Computed values

GFN1-xTB (tight binding) predicts that ordered Ta0.5Nb1.5Se3 in Pm ((001) biaxial strain, ε = -1%) has a volume of 18.0 Å³ per atom.
In experiments on PtTe2 (P-3m1), the volume is 24.43 Å³/atom (diffraction). r2SCAN+rVV10 predicts that moncheite (PtTe2) has a volume of 25.0 Å³ per atom.
Experiment gives unstrained Ca3SnO (Pm-3m) a volume of 22.59 Å³/atom (diffraction). DFT-PBE predicts that inverse perovskite Ca3SnO ((001) biaxial strain, ε = +0.75%) has a volume of 22.9 Å³ per atom.
MACE-MPA-0 (machine-learned potential) predicts that NaLaTi2O6 in Imm2 has a volume of 11.8 Å³ per atom.